Simulation summary

With HSE06, we obtain for Sr2(C2HO4)2(C2O4)·2H2O (P21/c, monoclinic) a calculated band gap E_g of 4.56 eV.
Calculations on Mn3Se2S4 (P3m1, trigonal) with r²SCAN+rVV10 yield a calculated band gap E_g of 0.00 eV.
Calculations on Ra3Fe3TaSi2O14 (P321, trigonal) with HSE06 yield a calculated band gap E_g of 4.09 eV.
Calculations on Ag2ZnCl5 (C2/c, monoclinic) with HSE06 yield a calculated band gap E_g of 0.00 eV.
Calculations on LiPd2S3 (R-3m, rhombohedral) with HSE06 yield a calculated band gap E_g of 1.20 eV.
With HSE06, we obtain for TlHg2InCl4 (P1, triclinic) a calculated band gap E_g of 1.67 eV.
With HSE06, we obtain for C12H16CoN2O6 (C2/c, monoclinic) a calculated band gap E_g of 4.09 eV.
With HSE06, we obtain for KCu2Mg2V3O12 (C2/c, monoclinic) a calculated band gap E_g of 3.47 eV.
With r²SCAN+rVV10, we obtain for K2TlAsBr6 (R3, rhombohedral) a calculated band gap E_g of 1.84 eV.
Calculations on Sc3Cu3GeSi2 (P-62m, hexagonal) with HSE06 yield a calculated band gap E_g of 0.00 eV.
Calculations on CeNiBeSi2 (I-4m2) with r2SCAN yield a calculated band gap E_g of 0.00 eV.
Calculations on ReSeS (P-1, triclinic) with HSE06 yield a calculated band gap E_g of 1.61 eV. As measured, ReSeS (alloy, P-1) has an optical gap of 1.39 eV (exciton peak in optical absorption).
With HSE06, we obtain for BaPd4As6 (C2/c, monoclinic) a calculated band gap E_g of 0.15 eV.
Calculations on CsBBr3 (Pnnm, orthorhombic) with HSE06 yield a calculated band gap E_g of 5.32 eV.
Calculations on LuCmN2 (R-3m, rhombohedral) with r2SCAN yield a calculated band gap E_g of 0.00 eV.
Calculations on NdTe3 (Cmcm) with HSE06 (remark: 4f levels left out) yield a calculated band gap E_g of 0.00 eV.